Simulation summary

Formula & Space group & System & Theory & Calculated E$_{g}$ [eV] & observed \\
\hline
GaZr$_{5}$HfSb$_{2}$ & Amm2, orthorhombic & - & DFT (r2SCAN) & 0.00 & - \\
(311) Ag surface & Fm-3m, cubic & 9.8 Å thin film & mBEEF & 0.00 & bulk Ag (Fm-3m): band gap = 0 eV (a metal, no gap) \\
RbCsO & R3m, rhombohedral & - & hybrid DFT (HSE06) & 1.68 & - \\
(001) Ag$_{4}$TeO$_{5}$ surface & I4/m, tetragonal & 7.8 Å thin film & HISS & 2.05 & - \\
(010) Pd$_{2}$Nb surface & Immm, orthorhombic & 7.8 Å thin film & DFT (r2SCAN) & 0.00 & - \\
PdNb & - & (100)-oriented film, ≈9-Å-thick layer, indices in the ordered crystal's lattice basis & hybrid DFT (HSE06) & 0.00 & - \\
CaRhPtGa2 & P4/nmm & (100) surface, 8.5 Å film & hybrid DFT (HSE06) & 0.00 & - \\
Al$_{6}$TeSe$_{5}$ & - & atomically thin sheet & HSE06@PBE & 2.68 & - \\
RhCo & I41/amd & (110) surface, 6.4 Å film & hybrid DFT (HSE06) & 0.00 & - \\
(11-20) Zn$_{2}$Ba$_{2}$O$_{2}$SeTe surface & P3m1, trigonal & 4.2 Å thin film & r²SCAN+D3(BJ)-ATM & 2.98 & - \\
ZrOTe & P4/nmm & - & mTASK & 1.36 & - \\
(100) Ag$_{6}$Pt$_{5}$ surface & C2/m, monoclinic & 9.1 Å thin film & hybrid DFT (HSE06) & 0.00 & - \\
GaGe2Sb & I-42d & (110) surface, 10.4 Å film & DFT (PBEsol) & 0.00 & - \\
CoIr & R-3m, rhombohedral & - & HSE12 & 0.00 & - \\
InAgCa$_{2}$ & - & (100)-oriented film, t$_{film}$ ≈ 10 Å, surface ∥ parent {110}_cubic, outermost Ca → Ba & AM05 & 0.00 & - \\
(10-10) In$_{8}$Co surface & P-62m, hexagonal & 6.7 Å thin film & hybrid DFT (HSE06) & 0.00 & - \\
ZrS & - & (100) film, about 9 Å thick, with Se for the outermost S & hybrid DFT (HSE06) & 0.00 & - \\
ZnCu$_{2}$GeS$_{2}$Se$_{2}$ & Pmn2$_{1}$, orthorhombic & - & rSCAN & 0.62 & ZnCu2GeS2Se2 (alloy, I-4): band gap = 1.69 eV (film, external quantum efficiency edge) \\
EuCd$_2$Sb$_2$(10-11) & P-3m1 & slab thickness = 10.7 Å & DFT (PBEsol) & 0.00 & bulk EuCd2Sb2 (P-3m1): band gap = 0.52 eV (4 K, infrared transmission edge) \\
(100) Ti$_{2}$BN surface & Cmcm, orthorhombic & 6.2 Å thin film & hybrid DFT (HSE06) & 0.00 & - \\
TaPtAl & F-43m & (110) surface, 19.1 Å film & HSE03 & 0.00 & - \\
Cr$_{2}$B & - & (010)-oriented film, thickness: approx. 7 Å & MS0 & 0.00 & - \\
(110) GaV$_{3}$C surface & Cmcm, orthorhombic & 11.3 Å thin film & r²SCAN+SOC & 0.00 & - \\
CdNa$_{2}$BrCl$_{3}$ & Amm2, orthorhombic & - & DFT (PBEsol) & 3.36 & - \\